## trigonal HgBe₃S₄ (P3m1)
SevenNet-0 (machine-learned potential) results
C44: 27.01 GPa
Poisson's ratio from the Hill-averaged bulk and shear moduli: 0.296
isotropic aggregate V_P: 5.047 km/s
transverse elastic wave velocity in the polycrystal: 2.717 km/s
Debye temperature from elastic constants: 351.2 K

## antifluorite Na₂Se (Fm3̄m), +1% axial strain in the [001] direction
GW (G₀W₀@PBE) results
computed electronic band gap: 3.4 eV

## trigonal YI (P3̄m1)
r2SCAN+D3(BJ) results
remark: without LO-TO splitting
highest-frequency Γ mode without LO–TO splitting: 202 cm⁻¹

## cubic perovskite PbSnO3 (Pm-3m)
SCAN results
m_e*: 0.27 mₑ

## tetragonal V₂O₅ (I4/mmm), lattice fixed to that of Ta₂O₅
DFT-LDA results
average DOS within approximately ±0.2 eV of the Fermi level: 0.419 states/eV per atom
maximum atom-resolved spin moment: 0.000 Bohr magnetons

## Al2SeS (P-6m2)
PBE+D3(BJ) results
remark: without LO-TO splitting
highest-frequency Γ mode without LO–TO splitting: 484 cm⁻¹

## HfZr3O8 (Amm2)
PET-OMat-S (machine-learned potential) results
volume per atom: 11 Å3/atom

## hexagonal VAl (P6̄m2)
revPBE results
average DOS within approximately ±0.2 eV of the Fermi level: 0.713 states/eV per atom
average band velocity magnitude at E_F: 3.470 10⁵ m/s

## stannite-type Cu₂MnSnS₄
DFT (PBE) results
net magnetization: 0.6 μ_B/atom
experimental value: saturation moment per atom = 0.5875 μB (in a saturating field, 1.4 K, vibrating-sample magnetometry)

## monoclinic Ru₃Ir₂Co (C2/m), +1% (100) biaxial strain
DFT-LDA results
average DOS within approximately ±0.2 eV of the Fermi level: 1.083 states/eV per atom
maximum atom-resolved spin moment: 0.008 Bohr magnetons

## trigonal Y₃Sc₂InN₆ (P3m1)
HSE06 hybrid DFT results
computed minimum direct energy gap: 2.104 eV

## cubic Se (Pm3̄m)
PBE+D3(BJ) results
average DOS within approximately ±0.2 eV of the Fermi level: 0.483 states/eV per atom
average band velocity magnitude at E_F: 16.11 10⁵ m/s
relative energy vs. the P3221 polymorph: 101.1 meV atom⁻¹

## orthorhombic KBiRu₂O₆ (Imm2), -3% axial strain in the [001] direction
rSCAN results
net magnetization: 0.4 μ_B/atom

## TiNbCN (P4/mmm)
SevenNet-l3i5 (machine-learned potential) results
E_form: -1.1 eV atom⁻¹

## trigonal In₄Ga₃AlN₈ (P3m1), -1.5% (112̄0) biaxial strain
r2SCAN meta-GGA results
cell parameter a: 3.327 Å
c-axis length: 21.63 Å
density: 6.379 g cm⁻³
average nearest-neighbour interatomic distance: 1.998 Å
shortest Ga nearest-neighbour distance: 1.917 Å
maximum first-shell Ga–neighbour separation r_max: 2.024 Å

## Sn2SSe (R-3m), on the lattice of Ge2SSe
DFT (PBEsol) results
average nearest-neighbour interatomic distance: 2.700 Å
average Sn-site bond length (6 nearest neighbors): 2.723 Å